{"formula": "β-Ga2O3", "sg": "C2/m, no. 12", "expt.": "a = 12.21, b = 3.04, c = 5.8 Å (monoclinic beta, on the paper's own axes), density = 5.88 g/cm³ (β, X-ray density)", "xc": "GGA-PBEsol", "a-axis length [Å]": 12.28, "cell length b [Å]": 3.050, "c [Å]": 5.814, "mass per unit volume [g cm⁻³]": 5.885, "mean nearest-neighbour (NN) spacing [Å]": 1.868, "conventional unit cell angle β [degrees]": 103.7}